delafossite CuInO2 (space group R-3m)
functional: LAK
computed energy gap: 0.7 eV

alpha-TeO2 (space group P41212)
functional: optB88-vdW
ΔHf: -1.2 eV atom⁻¹
lab value: formation enthalpy -322.6 kJ/mol (298 K)

cubic Laves phase Co2Hf
functional: B3LYP
remark: in its own antiferromagnetic order
net magnetization: 0.0 μ_B/atom

holmium cobaltite (space group Pnma)
functional: LAK
ΔHf: -2.7 eV atom⁻¹

rock salt tin telluride
functional: vdW-DF3-opt2
unit cell dimension a: 6.359 Å
lab value: a = 6.315 Å (B1)

scheelite-type hafnium germanate
functional: LDA
computed Eg^dir: 4.44 eV

rock salt rubidium fluoride, geometry optimized with r2SCAN
functional: G₀W₀@r2SCAN, plus r2SCAN's shift by spin-orbit coupling
computed energy gap: 9.9 eV
lab value: optical gap 9.5 eV (lowest absorption peak)

C40 VSi2 (space group P6422)
functional: PBEsol
local spin moment on V: 0.00 μ_B

chalcopyrite silver indium sulfide
functional: r²SCAN
computed Eg^dir: 0.78 eV
lab value: band gap 1.87 eV (chalcopyrite, direct)

CaC2-type LuC2 (space group I4/mmm)
functional: LDA
unit cell dimension a: 3.470 Å
cell parameter along the c axis: 5.948 Å
lab value: a = 3.563, c = 5.964 Å (CaC2 type, 297 K, neutron diffraction)

γ-CuBr (space group F-43m)
functional: HSEsol
unit cell dimension a: 5.629 Å
lab value: a = 5.69 Å (zinc blende, 300 K, X-ray diffraction)

Ba2In2Se5 (space group Pbca)
functional: vdW-DF-cx
ΔHf: -1.3 eV atom⁻¹

pyrite iron disulfide (space group Pa-3)
functional: PBE+D3
net magnetization: 0.0 μ_B/atom

rhodochrosite (manganese carbonate) (space group R-3c)
functional: PBEsol
elastic constant C33: 122 GPa
elastic constant C44: 40.2 GPa
elastic constant C66: 59.3 GPa
lab value: C33 133 GPa (Brillouin scattering), C44 44.5 GPa (Brillouin scattering), C66 66 GPa (Brillouin scattering)

Ba2BiInS5 (space group Cmc2_1), at the r2SCAN+rVV10 geometry
functional: evGW0
computed Eg^dir: 3.18 eV

tellurium tetraiodide (space group I4_1/amd)
functional: OFR2
computed Eg^dir: 1.68 eV

palladium(II) selenide (space group P4_2/mbc), geometry optimized with r2SCAN
functional: LC-ωPBE
computed energy gap: 5.2 eV
lab value: PdSe (P42/m): band gap 0.2 eV (thermal gap)

Rb2TeI6 (space group Fm-3m), on the r2SCAN+rVV10 structure
functional: evGW0
computed Eg^dir: 2.87 eV

half-Heusler CdLiP
functional: r2SCAN0
ΔHf: -0.6 eV atom⁻¹

hexagonal sodium antimonide, at the r2SCAN+rVV10 geometry
functional: QSGW
computed energy gap: 1.9 eV
lab value: band gap 1.1 eV (hexagonal, Na3As type, n-type)

B2 YRh (space group Pm-3m)
functional: LAK
local spin moment on Rh: 0.00 μ_B

YNiSi3 (space group Cmmm)
functional: rVV10
unit cell dimension a: 3.967 Å
b-axis lattice constant: 21.111 Å
cell parameter along the c axis: 3.992 Å
lab value: a = 3.93, b = 21.021, c = 3.96 Å (single crystal, single-crystal X-ray diffraction, on the paper's own axes)

Al2Fe3Si4 (space group Cmcm)
functional: r2SCAN+rVV10
unit cell dimension a: 3.621 Å
b-axis lattice constant: 12.100 Å
cell parameter along the c axis: 9.960 Å
lab value: a = 3.669, b = 12.385, c = 10.147 Å (293 K, diffraction, on the paper's own axes)

GGG (gadolinium gallium garnet)
functional: PBE
computed energy gap: 3.2 eV
lab value: band gap 5.7 eV (garnet, 298 K)

rock salt ytterbium monosulfide (space group Fm-3m)
functional: r2SCAN0
unit cell dimension a: 5.692 Å
lab value: a = 5.699 Å (polycrystal, 300 K, X-ray diffraction)

thallium vanadium sulfide (space group I-43m)
functional: HSEsol
computed energy gap: 2.8 eV
lab value: band gap 1.76 eV (cubic, photoconductivity)

O18Pb2Se5V3 (space group Pnma)
functional: PBE+D3
remark: D3 may have made this false
ΔHf: -1.4 eV atom⁻¹

LaRu4P12 (space group Im-3)
functional: vdW-DF-cx
V/N: 15 Å^3/atom

Al3Pt2 (space group P-3m1)
functional: PET-MAD (a learned potential that was trained on r2SCAN), at its own relaxed structure and not DFT's
ΔHf: -1.1 eV atom⁻¹
lab value: formation enthalpy -475 kJ/mol (quoted from the de Boer and Pretorius compilations)

cubic Laves phase Co2Zr
functional: r2SCAN0
V/N: 16 Å^3/atom
lab value: volume 13.89 Å³/atom (diffraction)

Ba3NiO9Sb2 (space group P6_3mc)
functional: revPBE+D3
remark: of the electrons alone, at long wavelengths
optical index n: 2.42
optical anisotropy Δn: 0.0634

skutterudite iridium triantimonide
functional: PBE
V/N: 26 Å^3/atom
lab value: volume 24.73 Å³/atom (diffraction)